| Crystal | Symmetry | System | experimental value | Method | Remark | Result |
|---|---|---|---|---|---|---|
| Ag2ZnGeSe4 | I-4 | Sn substituting for Ge, 1 in 5 | - | DFT-HSE06 | doubtful: it includes the strain energy of another functional's geometry | ΔE_sub -0.25 eV |
| CsClF2 | C2/m | Se substituting for Cl, 1 in 8 | - | DFT-r2SCAN | - | theoretical largest spacing between adjacent energy levels near the Fermi level 1.755 eV; theoretical ε(lowest unoccupied) − ε(highest occupied) 0.795 eV |
| monoclinic GeS2 | Pc | - | GeS2 (P21/c): formation enthalpy = -125 kJ/mol (at 298 K, by fluorine bomb calorimetry) | DFT (LDA) | doubtful: it includes the strain energy of another functional's geometry | E_f -0.39 eV per atom |
| tetragonal TiAl3 | I4/mmm | vanadium replacing titanium (site 1 of 2), 25% V substitution | - | r2SCAN+D3(BJ)-ATM | - | density of states within about 0.4 eV of the Fermi energy 0.374 states/eV per atom |
| (100) tetragonal FeSb2O6 surface | P42/mnm | t_film = 4.7 Å | - | PET-OMat-S (machine-learned potential) | - | surface energy γ 1.07 J/m^2 |
| monoclinic AgAl4 | C2/m | Ge_Al defect, 1 out of 24 | - | DFT-HSE06 | doubtful: it includes the strain energy of another functional's geometry | ΔE_sub 0.50 eV |
| (110) orthorhombic BaVS3 surface | C2221 | t_film = 11.4 Å | - | DFT-HSE06 | - | net magnetic moment μ 0.20 μB per atom |
| (10-10) hexagonal UOs2 surface | P63/mmc | t_film = 14.0 Å | - | DFT-HSE06 | - | workfunction 4.02 eV |
| (010) orthorhombic MoBiO4 surface | Pnc2 | t_film = 8.1 Å | - | DFT-PBEsol | - | density of states within about 0.2 eV of the Fermi energy 0.363 states/eV per atom; degree of spin polarisation around E_F 14.92 % |
| tetragonal BaTiO3 | - | v_Ti^0 defect, supercell of 40 atoms | undoped BaTiO3 (tetragonal, P4mm): band gap = 3.2 eV | DFT-HSE06 | - | theoretical largest spacing between adjacent energy levels near the Fermi level 2.356 eV; theoretical ε(lowest unoccupied) − ε(highest occupied) 0.000 eV; total spin magnetic moment of the cell 4 μB; maximum spin magnetic moment on a single atom 0.571 μB |
| tetragonal SnPbSeTe | I-4m2 | - | - | SevenNet-0 (machine-learned potential) | doubtful: the cell and its end members may not have kept one structure | mixing energy relative to Pb2SeTe and Sn2SeTe in the I41/amd structure 6.352 meV atom⁻¹ |
| trigonal Mg6Ir2Rh | P-3m1 | - | - | DFT-PBEsol | without LO-TO splitting | top zone-centre optical mode 350 cm-1 |
| NaTl3Br4 | Cmmm | Te substituting for Br (next to 2 Na and 4 Tl), 25% Te | - | DFT-PBEsol | doubtful | total spin magnetic moment of the cell 0.333 μB; maximum spin magnetic moment on a single atom 0.156 μB |
| orthorhombic Mn3Fe4Co | Pmm2 | - | - | DFT-r2SCAN | doubtful: the cell isn't fully relaxed | VRH Poisson's ratio 0.336; longitudinal sound speed in the polycrystalline material 5.364 km s⁻¹; transverse elastic wave velocity in the polycrystal 2.668 km s⁻¹; Debye temperature Θ_D from the average sound velocity 383.2 K |
| (11-20) trigonal Pb2SnSTe2 surface | P3m1 | t_film = 4.4 Å | - | HISS | - | theoretical VBM–CBM gap 1.98 eV |
| SiGe | Fmmm | (110) surface, 12.7 Å film, hydrogen-capped | - | DFT-r2SCAN | - | electron affinity 3.68 eV |
| (110) tetragonal FePt4Zn surface | P4/mmm | t_film = 3.9 Å | - | DFT-r2SCAN | - | net magnetic moment μ 0.70 μB per atom |
| Sc2MnGe2 | P4/mbm | - | - | DFT-r2SCAN | not the ground state | atomic volume 18.3 Å^3/atom |
| trigonal Ta3Nb2CrC6 | P3m1 | Cr_Ta^0 defect (site 2 of 3), supercell of 48 atoms | - | HSE12 | - | density of states within about 0.4 eV of the Fermi energy 0.213 states/eV per atom; degree of spin polarisation around E_F -8.07 %; total spin magnetic moment of the cell 13 μB; maximum spin magnetic moment on a single atom 2.640 μB |
| rhombohedral Au18Cu17Ag | R3m | - | - | DFT-r2SCAN | - | lattice parameter a 8.394 Å; c-axis length 26.67 Å |
| orthorhombic TiTaIr2Co4 | Pmm2 | Ir_Ti^0 defect, 32-atom host supercell, chemical potentials taken from the elemental phases | - | DFT-r2SCAN | - | E_f 2.93 eV |
| tetragonal Rb2TeO4 | I4/mmm | F_i^0 defect, supercell of 35 atoms | - | DFT-HSE06 | - | theoretical largest spacing between adjacent energy levels near the Fermi level 2.499 eV; theoretical ε(lowest unoccupied) − ε(highest occupied) 0.182 eV; total spin magnetic moment of the cell 1 μB; maximum spin magnetic moment on a single atom 0.204 μB |
| Mg2Mo3O8 | P63mc | Ag substituting for Mg (6-fold site), 1 in 4 | - | r2SCAN+rVV10 | doubtful: it includes the strain energy of another functional's geometry | ΔE_sub 5.89 eV |
| rhombohedral CsLaTe2 | R3m | S_Te defect (site 1 of 2), 1 out of 14 | - | DFT-PBEsol | - | ΔE_sub -0.76 eV |